Calculated properties

When the (100) surface of LiInS2 (Pna21) (10.3 Å film) is calculated with GW (G0W0@r2SCAN), the calculated minimum direct band gap is 3.966 eV. Experimentally, bulk LiInS2 (Pna21) has a band gap of 3.6 eV.
When the (110) surface plane of ordered Cd0.5Zn0.5S (No. 31) (film thickness 3.4 Å) is calculated with N12-SX, the calculated minimum direct band gap is 3.448 eV.
We ran DFT-HSE06 on the (010) surface plane of Bi2NaNbO6 (No. 14) (film thickness 6.0 Å) and found that its calculated minimum direct band gap is 4.178 eV.
We ran DFT-HSE06 on the (010) surface plane of In2N3Sc (No. 71) (film thickness 11.6 Å) and found that its calculated minimum direct band gap is 1.600 eV.
When CdS2Sn (No. 186) is calculated with HISS, the calculated minimum direct band gap is 2.327 eV.
When the (100) surface plane of H4NiRb2 (No. 139) (film thickness 8.8 Å) is calculated with DFT-HSE06, the calculated minimum direct band gap is 2.792 eV.
We ran DFT-HSE06 on a (100) film of KGeF3 (about 14 Å thick (on the ordered crystal's own axes)) and found that its calculated minimum direct band gap is 4.508 eV.
When the (100) surface plane of ordered GeS0.5Te0.5 (No. 11) (film thickness 11.5 Å) is calculated with DFT-HSE06 (remark: doubtful: the cells may differ in a second way, such as a distortion that only some of them made, so their differences needn't come from the stated change), the calculated minimum direct band gap is 1.431 eV.
When a nanosheet of SeTe2 (No. 186) (1-layer slab) is calculated with HSE06+D3(BJ), the calculated minimum direct band gap is 1.479 eV and the hole conductivity effective mass (directional harmonic mean) is 0.589 m₀.
When the (11-20) surface plane of BN2Sc (No. 156) (film thickness 6.1 Å) is calculated with GW (G0W0@r2SCAN), the calculated minimum direct band gap is 2.353 eV.
We ran DFT-HSE06 on the (010) surface plane of Cd3Se2Te (No. 44) (film thickness 19.8 Å) and found that its calculated minimum direct band gap is 1.603 eV.
We ran HISS+SOC on a nanosheet of Bi2OS2 (No. 12) (2L) and found that its calculated minimum direct band gap is 2.271 eV and its hole conductivity effective mass (directional harmonic mean) is 1.489 m₀. Measurements on bulk Bi2OS2 (tetragonal layered, CeOBiS2 type, P4/nmm) find a band gap of 0.99 eV (powder, diffuse reflectance).
We ran r2SCAN+D3(BJ) on Y2OBr2 (C2/m) (remark: doubtful: the gap is so narrow that the bands may be crossed or inverted) and found that its calculated minimum direct band gap is 0.164 eV.
When the (11-20) surface plane of Cd3Mg2S4Te (No. 160) (film thickness 6.3 Å) is calculated with r2SCAN+rVV10, the calculated minimum direct band gap is 2.252 eV.
We ran DFT-r2SCAN on the (010) surface plane of PSbSnSr2 (No. 11) (film thickness 17.6 Å) and found that its calculated minimum direct band gap is 0.530 eV.
When the (11-20) surface of MgLuAlO4 (R3m) (5.0 Å film) is calculated with DFT-HSE06, the calculated minimum direct band gap is 4.533 eV.
We ran DFT-HSE06 on the (001) surface plane of silver selenate (No. 70) (film thickness 12.5 Å) and found that its calculated minimum direct band gap is 2.611 eV.
When the (11-20) surface plane of C4SiTi2W (No. 156) (film thickness 4.8 Å) is calculated with r2SCAN+rVV10+SOC, the calculated minimum direct band gap is 0.350 eV.
We ran DFT-PBEsol on the (10-10) surface of MgCd2Se3 (P-3m1) (10.3 Å film) and found that its calculated minimum direct band gap is 0.485 eV.
When a nanosheet of HfPt3Se8 (No. 12) (1-layer slab) is calculated with HSE12s+SOC, the calculated minimum direct band gap is 1.440 eV.
When the (11-20) surface plane of LaO6SbZr (No. 149) (film thickness 10.8 Å) is calculated with DFT-PBEsol, the calculated minimum direct band gap is 2.795 eV.
When the (001) surface plane of CsGaSe2 (No. 15) (film thickness 11.3 Å) is calculated with DFT-r2SCAN, the calculated minimum direct band gap is 2.799 eV.
We ran r2SCAN+D3(BJ)-ATM on the (010) surface of BeZn2S3 (Imm2) (16.5 Å film) and found that its calculated minimum direct band gap is 3.522 eV.
When a nanosheet of GePdS3 (No. 36) (1-layer slab) is calculated with DFT-HSE06, the calculated minimum direct band gap is 2.306 eV.